Compound	Space group	Case	Method	Result	experiment
Ti5Mo3	Pmm2	-	r²SCAN+rVV10	net magnetization 0.00 Bohr magnetons per atom	-
AgAlGeSe4	I-4	-	r²SCAN	mean atomic volume 25.4 Å³/atom	-
CaMnPF	P4/nmm	-	r²SCAN	mass density 3.69 g/cc; energy above the lowest-energy combination of other phases -10 meV per atom; atomisation energy per atom 4.62 eV atom⁻¹	-
NdP3O9	C2221	-	r²SCAN+rVV10	formation enthalpy -2.75 eV atom⁻¹	-
Ba3Ag3Zn	Cmcm	(010) surface	r²SCAN	workfunction 2.05 eV	-
RbLuZnSe3	Cmcm	-	DD-RSH-CAM with spin-orbit coupling	computed DD-RSH-CAM minimum direct gap minus fundamental gap 0.10 eV	-
LaAgTiO4	P4/nmm	-	HSE	mean atomic volume 13.3 Å³/atom	volume = 13.31 Å³/atom (diffraction)
LiMgBN2	I-4m2	-	HSE	computed smallest direct gap 4.70 eV	-
BiSb3Te6	R3m	-	AMSET without the carriers' screening of phonons (r²SCAN's bands fitted to HSE06's, with spin-orbit coupling)	AMSET electron drift mobility at T = 600 K 110 cm²/Vs; n-type PF_max at 600 K calculated with AMSET 20.8 μW/(cm K²); AMSET thermopower at n = 10¹⁹ cm⁻³ and T = 600 K -33 μV K⁻¹; μ_e (AMSET, 600 K, second-best axis) 127 cm²/Vs; 1/τ_POP (electrons, pure crystal, 600 K) 66.7 per ps; ratio of POP to total scattering rate for electrons in the pristine crystal at T = 600 K 87 %	-
LaHfSbO6	P312	-	HSE	HSE06 lattice thermal conductivity in the a direction at 300 K from the phonon BTE 7.03 W/mK; phononic thermal conductivity κ_ph parallel to the crystallographic b axis at 300 K from the BTE at the HSE06 level 7.03 W/mK; κ_L along c at 300 K (HSE06, phonon BTE) 4.78 W/mK; HSE06 BTE mean free path Λ_50 at 50% thermal conductivity accumulation at 300 K 33.4 nm; mean phonon thermal conductivity κ_ph at 300 K for isotopically pure material (Boltzmann transport, HSE06) 6.30 W/mK; fraction of the scattering of heat-carrying phonons arising from four-phonon (4ph) processes in an HSE06 Boltzmann transport calculation at 300 K 4.5 %	-
Cd4ZnTe5	R3m	-	HSE	net magnetization 0.00 Bohr magnetons per atom	-
Ag2MgSiS4	Pc	-	DD-RSH-CAM with spin-orbit coupling	computed DD-RSH-CAM minimum direct gap minus fundamental gap 0.12 eV	-
Ag8Se	I4/mmm	-	r²SCAN+rVV10	net magnetization 0.00 Bohr magnetons per atom	-
LuCd4O(BO3)3	Cm	-	r²SCAN	formation enthalpy -2.24 eV atom⁻¹	-
TiV2O4	Cmmm	-	harmonic phonons (r²SCAN+U, with PBEsol+U's Born charges)	lowest ω_opt(Γ) (r2SCAN+U, < 0 if imaginary) 69 cm-1; r2SCAN+U wavenumber of the highest optical mode at Γ excluding the non-analytical term 571 cm-1; lowest phonon frequency at cell-doubling wave vectors (r2SCAN+U, negative if imaginary) -29 cm-1; largest imaginary phonon frequency (r2SCAN+U, reported as negative, 0 if none) -29 cm-1; highest r2SCAN+U phonon frequency 627 cm-1	-
stannite CuZn2GaSe4	I-42m	gap: HSE06, wavelength: 589, thickness: 500	an independent-particle absorption spectrum (r²SCAN, shifted to HSE06's gap)	computed absorption onset relative to the band gap 0.08 eV; refractive index n (λ = 589 nm) 2.91; Δn at 589 nm 0.072	-
Cu6TiO8	I422	-	Boltzmann equation in r²SCAN+U	coherence fraction κ_C/κ_L at 300 K (r2SCAN+U, BTE) 6.47 %; mean relative phonon linewidth at 300 K (BTE, r2SCAN+U) 2.43 %	-
Pb3CdSe4	R-3m	-	HSE	computed E_gap 0.91 eV	-
MgBe2As2	P-3m1	-	r²SCAN+rVV10	mean atomic volume 15.8 Å³/atom	-
AgIn5Te4S4	P-42m	-	r²SCAN+rVV10	formation enthalpy -0.51 eV atom⁻¹	-
TmRu2Ge2	I4/mmm	-	r²SCAN	intraband plasma energy at the r2SCAN level 4.33 eV; r2SCAN resistivity of a square wire of width 8 nm at 300 K 27.2 uOhm cm; Ziman resistivity ρ_e-ph at T = 77 K (r²SCAN) 4.39 uOhm cm; Drude scattering time τ at 300 K 11.02 fs; temperature coefficient of the phonon-limited resistivity at 300 K in r2SCAN 0.354 % per K; resistivity anisotropy ρ_max/ρ_min (r2SCAN) 1.84	-
Sr3Lu4O9	R32	-	r²SCAN+rVV10	mean atomic volume 15.2 Å³/atom	-
RbMg4P3(10-14)	R-3m	-	r²SCAN+rVV10	surface energy γ 0.61 J m⁻²	-
CuZn2InSe4	I-42m	-	Boltzmann equation in r²SCAN	r2SCAN BTE coherent share of κ_lat at 300 K 2.00 %; anisotropy factor κ_lat(max)/κ_lat(min) at T = 300 K from the BTE with the r2SCAN meta-GGA 1.00; lattice thermal conductivity along the least conductive direction at 300 K (BTE, r2SCAN) 8.27 W/mK; average phonon broadening relative to mode frequency at 300 K from the BTE with the r2SCAN functional 1.80 %; directionally averaged lattice contribution to the thermal conductivity at 300 K (DFT, r2SCAN) 8.3 W/mK	-
Nd3Au3Bi4	I-43d	-	r²SCAN+rVV10	formation enthalpy -0.86 eV atom⁻¹	-
ZrCuGe	Pnma	-	r²SCAN	mass density 7.81 g/cc; energy above the lowest-energy combination of other phases 5 meV per atom; atomisation energy per atom 5.13 eV atom⁻¹; density of states at the Fermi level 0.40 per eV per atom	-
ZrWTc2	Fm-3m	-	r²SCAN	modulus of elasticity in shear 119 GPa; elastic modulus 309 GPa	-
Na2SiO3	Cmc2_1	-	strained cells' levels (r²SCAN, without spin-orbit coupling)	deformation potential E_def of the valence band 2.1 eV	-
Zr4Zn2O	Fd-3m	-	r²SCAN	avg. imaginary dielectric constant from band-to-band transitions (800–2500 nm) 34.7; mean absorption cross section per unit volume of a small sphere in water at wavelengths from 700 to 1350 nm 4.5 μm² per μm³; mean absorption cross section per unit volume of a small sphere in water at wavelengths from 400 to 700 nm 13.6 μm² per μm³	-
In7Bi	Fm-3m	-	r²SCAN	mass density 7.68 g/cc; atomisation energy per atom 2.35 eV atom⁻¹; density of states at the Fermi level 0.43 per eV per atom	-
cotunnite-type CaF2	-	-	r²SCAN	mean atomic volume 12.3 Å³/atom	CaF2 (Fm-3m): volume = 13.59 Å³/atom (298 K, diffraction)
RaNb7O9	P4/mmm	-	the bands' velocities (r²SCAN, with PBEsol's spin-orbit correction)	intraband plasma energy at the r2SCAN level 2.87 eV	-